Simulation summary

Co1 Ga1 Ti1 [P-62m]; GGA-PBE; magnetic moment per atom 0.0 μ_B/atom
B1 Gd1 O3 [P2_1/m]; r²SCAN+rVV10 (remark: the magnetic order is undecided); magnetic moment per atom 0.0 μ_B/atom [measured: B1 Gd1 O3 (C2/c): saturation moment per atom 1.32 μB (powder, 2 K, magnetisation saturated in 9 T)]
Cu1 Mn3 O8 Zn2 [C2/m]; r²SCAN; magnetic moment per atom 0.3 μ_B/atom
Ba2 H4 Pd1 [Pnma]; r²SCAN; magnetic moment per atom 0.0 μ_B/atom
Al1 Li1 S4 Zn2 [Pmn2_1]; GGA-PBE; magnetic moment per atom 0.0 μ_B/atom
Al2 Co4 Nb1 Ti1 [R-3m]; r²SCAN; magnetic moment per atom 0.4 μ_B/atom
Be1 Cs2 Cu1 F6 [P-1]; r²SCAN (remark: the magnetic order is undecided); magnetic moment per atom 0.1 μ_B/atom
SrSc2ThO6 [P4/mmm]; r²SCAN; magnetic moment per atom 0.0 μ_B/atom
Rh1 Sc2 Si2 [C2/m]; r²SCAN; magnetic moment per atom 0.0 μ_B/atom
Ge1 Li5 N3 [C222_1]; r²SCAN; magnetic moment per atom 0.0 μ_B/atom
Fe3 Rh1 [P4/mmm]; r²SCAN; magnetic moment per atom 2.4 μ_B/atom [measured: Fe0.75Rh0.25 (alloy): saturation moment per atom 2.39 μB (0 K)]
Fe1 Rh3 [Pm-3m]; GGA-PBE; magnetic moment per atom 0.0 μ_B/atom
H2 Ho1 Rh2 [P6/mmm]; r²SCAN (remark: 4f moments left out); magnetic moment per atom 0.0 μ_B/atom
Cl1 K1 O4 [P6_222]; r²SCAN; magnetic moment per atom 0.0 μ_B/atom
Ce4 O10 Zr1 [R-3m]; r²SCAN; magnetic moment per atom 0.0 μ_B/atom
B6 Gd2 Re1 [Pmma]; GGA-PBE; magnetic moment per atom 1.5 μ_B/atom